{"formula": "Zr6FeIn5", "sg": "No. 71", "xc": "PBEsol", "net spin moment [Bohr magnetons per atom]": 0.12}
{"formula": "Cr5Ir", "sg": "No. 123", "case": "biaxial ε∥ = -2%, (100) plane", "xc": "r2SCAN", "remark": "doubtful", "net spin moment [Bohr magnetons per atom]": 0.50}
{"formula": "TiVPb2S8", "sg": "No. 164", "case": "fixed TiVSn2S8 cell", "xc": "HSE06+D3(BJ)", "net spin moment [Bohr magnetons per atom]": 0.08}
{"formula": "KRhF6", "sg": "No. 148", "case": "biaxial ε∥ = +2%, (10-10) plane", "xc": "TM", "net spin moment [Bohr magnetons per atom]": 0.25}
{"formula": "AuCo2Sn2", "sg": "Pmma", "xc": "SCAN", "net spin moment [Bohr magnetons per atom]": 0.25}
{"formula": "Ti2Cr2AlC3 MAX phase", "xc": "r2SCAN", "net spin moment [Bohr magnetons per atom]": 0.44}
{"formula": "TiMn2Fe5", "sg": "No. 139", "case": "(001)-plane biaxial strain: +3%, cell clamped out of plane", "xc": "PBEsol", "remark": "doubtful: it relaxed to a cell whose proportions differ from the given one's by over 8%", "net spin moment [Bohr magnetons per atom]": 0.66}
{"formula": "SnPtNi6", "sg": "P4/mmm", "xc": "r2SCAN", "net spin moment [Bohr magnetons per atom]": 0.35}
{"formula": "Lu2Fe2O3Se2", "sg": "I4/mmm", "xc": "HSE06", "net spin moment [Bohr magnetons per atom]": 0.89}
{"formula": "Nb5CrMn4", "sg": "P4/mmm", "case": "-4.5% biaxial strain in the (001) plane", "xc": "vdW-DF2", "net spin moment [Bohr magnetons per atom]": 0.00}
{"formula": "stannite Cu2MnSnS4", "sg": "I-42m", "xc": "HSE06", "net spin moment [Bohr magnetons per atom]": 0.62, "experiment": "saturation moment per atom 0.5875 μB (in a saturating field, 1.4 K, vibrating-sample magnetometry)"}
{"formula": "Co3Ge2Te2", "sg": "No. 166", "xc": "LDA", "net spin moment [Bohr magnetons per atom]": 0.00}